DFT results

Cr<sub>3</sub>O<sub>5</sub> (C2/c)
functional: PBE
cell volume per atom: 9.9 Å³/atom

NbOCl<sub>2</sub> (C2)
functional: vdW-DF2
cell volume per atom: 21.8 Å³/atom

Cr<sub>2</sub>F<sub>5</sub> (C2/m)
functional: r2SCAN+U
cell volume per atom: 14.3 Å³/atom
observed: Cr2F5 (C2/c): volume 12.87 Å³/atom (diffraction)

gamma-Ti3O5 (C2/c)
functional: r2SCAN+U
cell volume per atom: 10.9 Å³/atom
observed: volume 10.68 Å³/atom (300 K, diffraction)

LiCaBi (F-43m)
functional: HSE06
cell volume per atom: 31.4 Å³/atom

(PBrCl<sub>2</sub>)(PBr<sub>2</sub>Cl) (P1)
functional: r2SCAN+D4
cell volume per atom: 31.0 Å³/atom

Zn3SnO2N2 (Pm)
functional: r²SCAN
cell volume per atom: 12.7 Å³/atom

Lu<sub>10</sub>Mn<sub>12</sub>CuC<sub>18</sub> (I-43m)
functional: r²SCAN
cell volume per atom: 12.1 Å³/atom